Simulation summary

CrS3Th (Pnma), (001) surface plane, 8.8 Å thin film by r²SCAN (remark: not the ground state) => computed band gap 0.5 eV
ordered BaHf0.5Zr0.5O3 (Fm-3m) by HSE => computed band gap 4.8 eV
NiAl5 (P-3m1), (11-20) surface, 4.2 Å film by HSE => computed band gap 0.0 eV
lanthanum niobate (LaNbO4) (P2/c), (010) surface plane, 17.0 Å thin film by HSE => computed band gap 5.0 eV [experimental value: bulk LaNbO4 (monoclinic fergusonite, C2/c): band gap 4.35 eV (powder, UV-vis diffuse reflectance)]
Nb4VW3 (Cmmm) by HSE => computed band gap 0.0 eV
Sc5SeS5 (P-1) by WC => computed band gap 0.0 eV
RhRuSnZn (F-43m), (110) surface plane, 6.5 Å thin film by HSE => computed band gap 0.0 eV
Al5Cu4Rh (P4/m) by PBEsol+DMFT => computed band gap 0.0 eV
AgInNi2 (P-3m1) by HSE => computed band gap 0.0 eV
Hf6GaSb2 (P-62m), (10-10) surface, 19.4 Å film by HSE => computed band gap 0.0 eV
BaIn2O4 (Fd-3m) by DD-RSH-CAM => computed band gap 4.1 eV [experimental value: BaIn2O4 (monoclinic, P21/c): band gap 2.8 eV (powder, diffuse reflectance)]
Al4CoNi4Ti (Cm), (010) surface plane, 6.1 Å thin film by r²SCAN => computed band gap 0.0 eV
AsGa3P2 (Cc) by GGA-PBEsol => computed band gap 1.3 eV
RuSn3Sr (I4mm), (100) surface plane, 9.6 Å thin film by GGA-PBEsol => computed band gap 0.0 eV
InGa2Sn (P4/nmm), (100) surface, 9.8 Å film by HSE => computed band gap 0.0 eV
avogadrite (KBF4) (Pnma), (001) surface, 10.5 Å film by r²SCAN+rVV10 => computed band gap 8.7 eV
Ag2HgLa4Sn (Pmmm) by GGA-PBEsol => computed band gap 0.0 eV
AlGaInSe3 (Cm) by LDA => computed band gap 1.0 eV
Ag2TeS2Se (Cmc21), (010) surface, 4.2 Å film by HISS => computed band gap 2.4 eV
Sc2BiSbO8 (Cmmm), (010) surface, 10.4 Å film by r²SCAN+D3(BJ)-ATM => computed band gap 1.0 eV
AgCa5 (P4/mmm) by HSE => computed band gap 0.0 eV
HfTi2C (Cmmm), (100) surface, 4.6 Å film by HSE => computed band gap 0.0 eV
Be2Ru (P6_3/mmc) by HSE03 => computed band gap 0.0 eV [experimental value: Be2Ru (phase not stated): band gap 0 eV (a metal, no gap)]
GaLaSe4Y4 (Cm) by GGA-PBEsol => computed band gap 0.0 eV
Pb7S5Se2 (P-1), (110) surface plane, 8.2 Å thin film by HSE => computed band gap 1.7 eV
Pt2ScY (Fm-3m) by optB88-vdW => computed band gap 0.0 eV
Al2B2GaNP4 (Imm2) by HSE => computed band gap 1.1 eV
K2O4OsRb (I-4m2) by GGA-PBEsol => computed band gap 0.0 eV
IrLaZn (P-6m2), (11-20) surface plane, 4.3 Å thin film by LDA => computed band gap 0.0 eV
ordered In0.5Ga0.5P (Cm), (010) surface plane, 8.0 Å thin film by HSE => computed band gap 2.0 eV [experimental value: bulk In0.5Ga0.5P (phase not stated): band gap 1.86 eV (lattice-matched to GaAs; varies with ordering)]
In5NiPd6 (Immm), (001) surface plane, 19.4 Å thin film by r²SCAN => computed band gap 0.0 eV
alpha-lead(II) chloride by HSE => computed band gap 4.1 eV [experimental value: band gap 4.86 eV (orthorhombic, 5 K, from n=1 and n=2 excitons, assumed hydrogenic, exciton series)]